DFT results

CAsF5N2OSe2 in P2_1/c, monoclinic | rVV10 (remark: without LO-TO splitting) | maximum zone-center phonon frequency (no LO-TO splitting): 1414 cm⁻¹
Bi3RuAl2O9 in P-3m1 | SevenNet-l3i5 (machine-learned potential) (remark: without LO-TO splitting) | maximum zone-center phonon frequency (no LO-TO splitting): 807 cm⁻¹
Zn6Te5S in I222 | MACE-MPA-0 (machine-learned potential) (remark: without LO-TO splitting) | maximum zone-center phonon frequency (no LO-TO splitting): 232 cm⁻¹
Zr3Co4Ge2Si2 in Immm, orthorhombic | GGA-PBEsol (remark: without LO-TO splitting) | maximum zone-center phonon frequency (no LO-TO splitting): 423 cm⁻¹
PtAg2CuSn2 in Immm, orthorhombic | SevenNet-l3i5 (machine-learned potential) (remark: without LO-TO splitting) | maximum zone-center phonon frequency (no LO-TO splitting): 159 cm⁻¹
ordered MgS0.5Se0.25Te0.25 in P3m1, trigonal, -1% biaxial strain parallel to (0001) | GGA-PBEsol (remark: without LO-TO splitting) | maximum zone-center phonon frequency (no LO-TO splitting): 362 cm⁻¹
Zr2V2C3N in R-3m | GGA-PBEsol (remark: without LO-TO splitting) | maximum zone-center phonon frequency (no LO-TO splitting): 671 cm⁻¹
NaLaHf2O6 in R3, rhombohedral | SevenNet-0+D3(BJ) (machine-learned potential) (remark: without LO-TO splitting) | maximum zone-center phonon frequency (no LO-TO splitting): 797 cm⁻¹
S (elemental sulfur) in I4/mmm, tetragonal, external pressure of 3 GPa | HSE06+D3(BJ) (remark: without LO-TO splitting) | maximum zone-center phonon frequency (no LO-TO splitting): 786 cm⁻¹; vs lab value: S (Fddd) at ambient pressure: highest zone-centre phonon = 477 cm⁻¹ (the highest of the modes with A_g symmetry, below 20 K, by vibrational spectroscopy)
C8H6N2S6 in P21/c, at 0.5 GPa | r²SCAN+D3(BJ) (remark: without LO-TO splitting) | maximum zone-center phonon frequency (no LO-TO splitting): 3173 cm⁻¹
Pt5Ni4Co in P4/mmm, tetragonal | PET-OMat-S (machine-learned potential) (remark: without LO-TO splitting) | maximum zone-center phonon frequency (no LO-TO splitting): 235 cm⁻¹
ordered Cd0.4Zn0.6Te in I-4m2, tetragonal | WC (remark: without LO-TO splitting) | maximum zone-center phonon frequency (no LO-TO splitting): 197 cm⁻¹